Computed values

PBE+D3(BJ) gives SnHfS2Se2 (P2/m) a frequency of the lowest Γ-point optical mode (negative values denote imaginary frequencies) of 42.38 1/cm.
r²SCAN+rVV10 gives B2 PtSc a cell volume per atom of 17.6 Å^3/atom. Measurements on PtSc (Pm-3m) find a volume of 17.45 Å³/atom (diffraction).
PBE predicts that rhombohedral bismuth (R-3m, No. 166) (under 6 GPa) (remark: doubtful) has an electronic DOS in a window of about ±0.2 eV centered on the Fermi energy of 0.070 states/eV per atom, a ħω_p (directional average) of 3.230 eV, a ħω_p,ab of 3.653 eV, a directionally averaged resistivity–mean free path product of 46.02 10⁻¹⁶ Ω m², an in-plane ρλ product of 37.13 10⁻¹⁶ Ω m² and a bulk resistivity × MFP, c direction of 88.31 10⁻¹⁶ Ω m².
r2SCAN gives Li4Zn2SiGeO8 (Pm) (remark: doubtful) a direction-averaged hole mass m$_h$ (harmonic mean) of 2.864 m₀.
SCAN gives TaNb2VO10 (Pm) a calculated energy gap of 1.88 eV.
MACE-MPA-0 (machine-learned potential) predicts that BaPbHf2O6 (Amm2) has a cell volume per atom of 14.8 Å^3/atom.
PBEsol predicts that Si2GeSn (P3m1) (-1.5% uniaxial strain along [1-100]) has a lattice parameter along the a axis of 4.006 Å, a c-axis lattice parameter of 6.753 Å, a volumetric mass density of 4.331 g/cm^3, a mean distance to the closest neighbouring atom of 2.443 Å, a shortest Si–neighbor distance in the first coordination shell of 2.399 Å and a distance from silicon to the furthest atom in its first coordination sphere of 2.597 Å.
PBE+D3(BJ) gives W3MoTeSe7 (Pm) (+1.5% biaxial strain in the (001) plane) a distance from selenium to the furthest atom in its first coordination sphere of 2.683 Å and an out-of-plane strain ε$_⊥$ for the (001) orientation of -1.465 %.
rigid-ion Morse (force field) predicts that Mg3ZnO4 (R-3m) (-0.5% uniaxial strain along [11-20]) has a strain-induced change in total energy of 0.195 meV/atom and a uniaxial stress σ (positive in tension) of -1.329 GPa.
PET-OMAD-S (machine-learned potential) predicts that Hf2Ti3N5 (Immm) (+3% biaxial strain in the (010) plane, other dimensions held) has a strain-induced change in total energy of 33.82 meV/atom and a mean in-plane normal stress in the tension-positive convention of 16.15 GPa.
Tersoff (force field) gives 3C-silicon carbide (F-43m, No. 216) (under biaxial strain of -1% in the (001) plane) a strain-induced change in total energy of 2.751 meV/atom and a mean in-plane normal stress in the tension-positive convention of -4.299 GPa.
vdW-DF-cx gives Al2NP (R3m) an elastic constant C$_{44}$ of 49.87 GPa.
r2SCAN gives BeReN2 (P63/mmc) a lattice parameter along the a axis of 2.744 Å, a c-axis lattice parameter of 10.16 Å, a volumetric mass density of 11.19 g/cm^3 and a mean distance to the closest neighbouring atom of 1.984 Å.
PBEsol gives Ni$_2$TeSe (P-6m2, No. 187) a cell volume per atom of 16.2 Å^3/atom.
r2SCAN predicts that rocksalt lutetium bismuthide (Fm-3m, No. 225) ([111] axis strained uniaxially by +0.8%) (remark: without LO-TO splitting) has a maximum zone-center phonon frequency (no LO-TO splitting) of 114 1/cm.
WC predicts that Cd$_4$PbSe$_5$ (Imm2, No. 44) (under biaxial strain of +1.5% in the (010) plane) has a direction-averaged hole mass m$_h$ (harmonic mean) of 1.716 m₀.
rev-vdW-DF2 predicts that SbBP$_2$ (P-3m1, No. 164) has a cell volume per atom of 17.6 Å^3/atom.
PET-OMat-S (machine-learned potential) predicts that CoSrSeO$_2$ (P4/mmm, No. 123) has a cell volume per atom of 16.3 Å^3/atom.
SCC-DFTB (tight binding) gives 4H-silver ([1-100] axis strained uniaxially by +0.75%) a cell volume per atom of 19.3 Å^3/atom. In experiments on unstrained Ag (P63/mmc), the volume is 18.04 Å³/atom (diffraction).
r2SCAN gives Mn$_3$Li$_2$SbO$_8$ (P31c, No. 159) a maximum spin magnetic moment on a single atom of 3.760 μB.
LDA gives ZnMgO$_2$ (Cm, No. 8) (+1.5% biaxial (001) strain at constant perpendicular cell length) a strain-induced change in total energy of 5.025 meV/atom and a mean in-plane normal stress in the tension-positive convention of 4.496 GPa.
r2SCAN predicts that TiZrN2 (P-6m2) has a calculated energy gap of 0.00 eV.
PET-OMAD-S (machine-learned potential) predicts that Ga$_4$PAs$_2$Sb (Cm, No. 8) has a θ$_D$^el of 304.7 K.
HSE06 gives a sheet of Hf6S10TeSe (+1% biaxial strain in its plane) a calculated energy gap of 1.52 eV.